1. rock-salt InN [Fm-3m, #225], under 6 GPa pressure: TPSS volume per atom 12.5 Å³/atom [experiment: InN (P63mc) at ambient pressure: volume = 15.39 Å³/atom (diffraction)]
2. PbZrO₃ [Pnma, #62]: HSE06@PBE computed smallest direct gap 3.788 eV
3. α-GeTe [R3m, #160]: PBEsol G_H 29.62 GPa, E_VRH 71.45 GPa, elastic stiffness c11 102.0 GPa, elastic stiffness c12 20.05 GPa, elastic stiffness c13 23.37 GPa [experiment: shear modulus = 20 GPa (resonant ultrasound spectroscopy at room temperature), Young's modulus = 50.9 GPa (resonant ultrasound spectroscopy at room temperature)]
4. Li₁₆Nb₂N₈O [R-3, #148], +0.75% equibiaxial strain in (11-20): PBE unit-cell parameter a 6.003 angstrom, length of lattice vector c 25.65 angstrom, density 2.660 g/cm3, mean nearest-neighbour distance 2.015 angstrom, minimum first-shell distance around O 1.976 angstrom, longest O–X distance (X = first-shell neighbor) 2.057 angstrom [experiment: unstrained Li16Nb2N8O (R-3): a = 5.984 Å (single crystal, single-crystal diffraction)]
5. HgCd₂ZnO₄ [P3m1, #156]: PBEsol ΔH_f -0.88 eV/atom
6. Ca2Mn2N [P4/mmm], +1% biaxial strain in the (001) plane: PBE lattice strain Δd/d_0 of the (001) planes -0.321 %
7. Li₂MgZrO₄ [I-4m2, #119], +1.6% [001] uniaxial strain: r2SCAN ⟨ε_⊥⟩ -0.262 %
8. cotunnite-type CaH₂ [Pnma, #62], -2.4% equibiaxial strain in (010): WC (remark: doubtful) hole conductivity effective mass (directional harmonic mean) 2.175 m_e
9. Au₂BrI [Amm2, #38], +1% equibiaxial strain in (010): PBE+D3 computed band-gap energy 0.00 eV
10. WC-type NbN [P-6m2, #187], +0.75% equibiaxial strain in (0001): SCAN near-Fermi-level density of states (DOS, window half-width ≈ 0.2 eV) 0.095 states/eV per atom, strain energy 2.619 meV/atom, ⟨σ_∥⟩ (tension positive) 5.662 GPa
11. AlAsO4 [P3121], +1.6% uniaxial strain along [0001]: PBE volume per atom 14.7 Å³/atom [experiment: unstrained AlAsO4 (P3121): volume = 13.61 Å³/atom (173 K, diffraction)]
12. Ga6AlInP8 [Pm], +1.6% uniaxial strain along [010]: CHGNet 0.3.0+D3(BJ) (machine-learned potential) volume per atom 20.7 Å³/atom
13. PtGe₂ [Pnnm, #58], +1% equibiaxial strain in (001): r2SCAN near-Fermi-level density of states (DOS, window half-width ≈ 0.2 eV) 0.355 states/eV per atom, strain energy 2.517 meV/atom, ⟨σ_∥⟩ (tension positive) 2.268 GPa
14. ferruccite (NaBF₄): PBE unit-cell parameter a 6.935 angstrom, length of lattice vector c 6.921 angstrom, density 2.406 g/cm3, mean nearest-neighbour distance 1.571 angstrom, minimum first-shell distance around B 1.416 angstrom, longest B–X distance (X = first-shell neighbor) 1.420 angstrom [experiment: a = 6.842, b = 6.272, c = 6.795 Å (293 K, synchrotron powder XRD, on the paper's own axes), density = 2.47 g/cm³ (orthorhombic, 293 K)]
15. yellow-phase CsPbI₃: PET-OMat-S (machine-learned potential) volume per atom 48.5 Å³/atom [experiment: volume = 47.46 Å³/atom (295 K, diffraction)]
16. cubic SrSnO₃ [Pm-3m, #221]: PBEsol volume per atom 13.4 Å³/atom [experiment: SrSnO3 (Pnma): volume = 13.07 Å³/atom (diffraction)]